Computed values

| compound | functional | cell volume per atom [Å³/atom] | measured |
|---|---|---|---|
| beta-Na₂S₂ | PET-OMATPES (a learned potential that was trained on r2SCAN), at its own relaxed structure and not DFT's | 21.9 | Na2S2 (R-3m): volume 26.23 Å³/atom (diffraction) |
| cubic perovskite MnKF₃ | vdW-DF2 | 15.6 | volume 14.65 Å³/atom (293 K, diffraction) |